Calculations on bismuth disulfide (No. 12) with r²SCAN+rVV10 yield a hydrostatic pressure coefficient of the energy gap of -65.6 meV/GPa, a computed band-gap deformation potential dE_g/d ln V of 1.55 eV and a B of 23.6 GPa. Measurements on BiS2 (monoclinic high-pressure phase, C2/m) find a bulk modulus of 35.5 GPa (powder XRD in diamond anvil cell). With r²SCAN+rVV10, we obtain for BaPtBi3 (No. 31) a bandgap calculated with spin–orbit coupling (SOC) of 0.00 eV. Calculations on YbHgPb (No. 194) with HSE06 hybrid DFT yield a computed VBM–CBM gap of 0.00 eV. With r2SCAN meta-GGA, we obtain for LaZrTaIr2 (No. 119) a perceptual lightness L* of 76, a CIELAB a* of -2, a b* (CIELAB color) of 6 and a CIELAB chroma C* of 7. With r2SCAN meta-GGA, we obtain for YRu2Ge2B (No. 123) (remark: metallic, and in good metals electrons carry most of the heat) a B/G ratio of 2.07, a longitudinal sound velocity of 5.95 km/s, a transverse sound velocity of 3.23 km/s, an average sound velocity of 3.60 km/s, a TD of 430 K and a minimum lattice thermal conductivity of 1.1 W m⁻¹ K⁻¹. Calculations on La3AsTe2 (No. 12) with r²SCAN+rVV10 yield a formation energy from the elements of -1.89 eV per atom. Calculations on Ca2Zn3Ga5 (P-4m2) with r2SCAN meta-GGA yield a stiffness coefficient c11 of 100 GPa, a stiffness coefficient c12 of 34.8 GPa, a stiffness coefficient c13 of 49.5 GPa, a stiffness coefficient c33 of 116 GPa, a stiffness coefficient c44 of 28.7 GPa and a stiffness coefficient c66 of 33.3 GPa. With r2SCAN meta-GGA, we obtain for MoFeSb (No. 216) an avg. Bader charge (Mo) of 0.56 e, an avg. Bader charge (Fe) of -0.40 e and an avg. Bader charge (Sb) of -0.16 e. Calculations on La2AgGa (P4/mmm) with r2SCAN meta-GGA yield a μ_La of 0.07 μB. With r²SCAN+rVV10, we obtain for Ba2CaSnS4 (P2/m) a stiffness coefficient c46 of 14.6 GPa. With r²SCAN+rVV10 shifted to the HSE06 gap, we obtain for Ag2CdSiSe3S (No. 8) a RI at 589 nm (vibration direction 5° from a) of 2.70, a b-axis refractive index at 589 nm of 2.77 and a n(589 nm) nearly ⊥ ab of 2.90. Calculations on Rb2OsI2Br4 (No. 69) with HSE06 hybrid DFT yield a computed VBM–CBM gap of 1.27 eV.